Calculations on Co3Sn2 (space group P4/mmm) with DFT-PBEsol yield a formation energy of 0.11 eV atom⁻¹. Measurements on Co3Sn2 (NiAs type, P63/mmc) find a formation enthalpy of -56.4 kJ/mol (298 K).

With WC, we obtain for SrY2S3 (space group Immm, #71) a density of states N(E) averaged over approximately E_F ± 0.2 eV of 0.364 states/eV per atom.

With DFT-r2SCAN, we obtain for V6Al2C (space group Immm, #71) (remark: doubtful: it includes the strain energy of another functional's geometry) a formation energy of -0.32 eV atom⁻¹.

With vdW-DF-cx, we obtain for orthorhombic Ti3Sn a density of states N(E) averaged over approximately E_F ± 0.2 eV of 0.974 states/eV per atom.

With DFT (LDA), we obtain for Pd3Au3In2 (space group Pmmm, #47) a computed bandgap energy of 0.00 eV.

With MACE-MPA-0 (machine-learned potential), we obtain for Y4Hf3Ge3O18 (space group Cm) a frequency of the lowest Γ-point optical mode (negative values denote imaginary frequencies) of -161.5 cm-1.

Calculations on CrCo2Ir2ZnGa2 (space group P4mm, #99) with DFT-HSE06 (remark: doubtful) yield a V/N of 13.2 A^3/atom.

With DFT-HSE06, we obtain for Cr2Co3Ir3 (space group Fmmm, #69) (remark: doubtful: the cell isn't fully relaxed) a density of states N(E) averaged over approximately E_F ± 0.2 eV of 0.531 states/eV per atom, a spin polarization P close to the Fermi level of 16.90 % and a largest atomic spin magnetic moment of 3.144 μB.

With PET-OMat-S+D3(BJ) (machine-learned potential), we obtain for Hg4SSeTe2 (space group P1, #1) a V/N of 31.3 A^3/atom.

With DFT-r2SCAN, we obtain for Ti3GeN2 (space group P63/mmc) a V/N of 11.6 A^3/atom.

With rev-vdW-DF2, we obtain for P4SeO7 (space group P-1) a V/N of 15.7 A^3/atom.

With MACE-MPA-0 (machine-learned potential), we obtain for face-centered cubic ruthenium metal (-0.5% biaxial strain in the (111) plane) a V/N of 13.9 A^3/atom. Experimentally, unstrained Ru (P63/mmc) has a volume of 13.57 Å³/atom (diffraction).

With DFT-r2SCAN, we obtain for Zr2SiGeO8 (space group I-4m2, #119) (remark: doubtful: two programs disagree under PBEsol) an electron effective mass m* of 1.78 m0.

Calculations on Ag7Tl (space group Fm-3m, #225) with DFT-PBEsol yield a formation energy of 0.04 eV atom⁻¹.

With DFT-r2SCAN, we obtain for MnCo2Pd9 (space group P4/mmm, #123) a net magnetic moment μ of 0.97 Bohr magnetons per atom.

With DFT-PBEsol, we obtain for RbAlBiH (space group P3m1) a formation energy of -0.26 eV atom⁻¹.

With DFT-PBEsol, we obtain for a freestanding sheet of BiSbTe3 (+4% uniaxial strain along a shortest lattice vector) an in-plane lateral strain of -1.084 %.

Calculations on SrCa2MoN4 (space group Pmn21, #31) with DFT-r2SCAN yield a V/N of 17.5 A^3/atom.

With PBE0, we obtain for SrPbHf2O6 (space group Pmma, #51) (Pmma order with 67% unlike pairs) a median energy of optical excitations of 9.217 eV.

Calculations on Zr3AlSe (space group Cmcm, #63) with DFT-HSE06 yield a density of states N(E) averaged over approximately E_F ± 0.2 eV of 0.422 states/eV per atom.

Calculations on V3NbNi2 (space group P4/mmm, #123) with DFT-r2SCAN yield a density of states N(E) averaged over approximately E_F ± 0.2 eV of 1.410 states/eV per atom, an elastic stiffness constant C11 of 226.0 GPa, an elastic stiffness constant C12 of 227.9 GPa, an elastic stiffness constant C13 of 139.9 GPa, an elastic stiffness constant C33 of 301.9 GPa and an elastic stiffness constant C44 of 38.38 GPa.

With DFT-r2SCAN, we obtain for RhSbS (space group Pmn21, #31) (-1.5% uniaxial strain along [100]) a longest Sb–neighbour distance in the first coordination sphere of 2.560 angstrom and an average lateral strain of 0.457 %.

Calculations on Mo2WVSe5Te3 (space group Pm, #6) (at 6 GPa) with PBEsol+DMFT yield a computed bandgap energy of 0.00 eV.

Calculations on ZnY2SnN4 (space group I-42m, #121) with rVV10 yield a V/N of 16.5 A^3/atom.

With SCAN, we obtain for Pd5AuSb (space group P4/mmm, #123) a formation energy of -0.27 eV atom⁻¹.

Calculations on Ni3AlSi2 (space group P4/mmm) (at 2.5 GPa) with rSCAN yield a reflectance R at λ = 589 nm of 55.01 %, an optical constant n at 589 nm of 2.849, an extinction coefficient k at 589 nm of 3.242, an optical constant n at 193 nm of 2.971 and an extinction coefficient k at 193 nm of 2.705.

Calculations on Ag8Ge (space group I4/mmm) (on the lattice of Pd8Ge) with DFT-r2SCAN yield an average nearest-neighbor distance ⟨d_NN⟩ of 2.731 angstrom and an avg. NN distance at the Ag site (12 neighbors) of 2.758 angstrom.

With DFT-PBEsol, we obtain for MgZrAu (space group P-62m) a B_0 of 111 GPa.

Calculations on SrCa2Ga4 (space group Immm, #71) with DFT-r2SCAN yield a V/N of 26.3 A^3/atom.

With DFT-r2SCAN, we obtain for CsHgBr3 (space group Pm-3m, #221) a density of states N(E) averaged over approximately E_F ± 0.2 eV of 0.154 states/eV per atom.

Calculations on ReMo2PtTe8 (space group P2/m, #10) with rev-vdW-DF2 yield a density of states N(E) averaged over approximately E_F ± 0.4 eV of 0.837 states/eV per atom.

Calculations on orthorhombic antimony(III) selenide (space group Pnma, #62) (+3% shear strain between [001] and [010]) with HSE06+D3 yield a computed bandgap energy of 1.44 eV. When unstrained Sb2Se3 (orthorhombic, Pnma) is measured, the band gap is 1.2 eV.